When a (110)-oriented surface of tetragonal ordered Mg0.5Zn0.5Te (I-42d, tetragonal) (film thickness 20.0 Å) is calculated with HSE06, the theoretical band gap is 2.8 eV.

When a (110)-oriented surface of tetragonal Pt2Au (I4/mmm, tetragonal) (film thickness 5.9 Å) is calculated with HSEsol, the theoretical band gap is 0.0 eV.

We ran TASK on monoclinic Sr5N2S2 (C2/m, monoclinic) and found that its theoretical band gap is 2.3 eV.

When monoclinic cadmium(II) selenide (CdSe) (C2, monoclinic) is calculated with BEEF-vdW (remark: doubtful: the gap is so narrow that the bands may be crossed or inverted), the theoretical band gap is 0.1 eV. In experiments on CdSe (phase not stated), the band gap is 1.74 eV (bulk, direct).

When monoclinic TaNbN (P21/m, monoclinic) is calculated with TM, the theoretical band gap is 0.0 eV.

We ran r2SCAN on a (001)-oriented surface of monoclinic IrCo2 (C2/m, monoclinic) (film thickness 17.5 Å) and found that its theoretical band gap is 0.0 eV.

We ran r2SCAN on the (0001) surface of EuCd2Sb2 (P-3m1) (22.3 Å film) and found that its theoretical band gap is 0.0 eV. In experiments on bulk EuCd2Sb2 (P-3m1), the band gap is 0.52 eV (4 K, infrared transmission edge).

When a two-dimensional structure of monoclinic SnPtO4 (C2/m, monoclinic) (N = 2 layers) is calculated with sX-LDA, the theoretical band gap is 3.8 eV.

When a (001)-oriented surface of orthorhombic ordered Sc0.6Ga0.4N (Immm, orthorhombic) (film thickness 7.7 Å) is calculated with HISS, the theoretical band gap is 1.4 eV.

We ran HSE06 on a (100)-oriented surface of tetragonal Nb2MoGa2 (P4/mbm, tetragonal) (film thickness 10.1 Å) and found that its theoretical band gap is 0.0 eV.

We ran HSE03 on Al2SiSe (I-42d) and found that its theoretical band gap is 1.6 eV.

When tetragonal Zn3Sn5O8 (P4mm, tetragonal) is calculated with LDA, the theoretical band gap is 1.2 eV.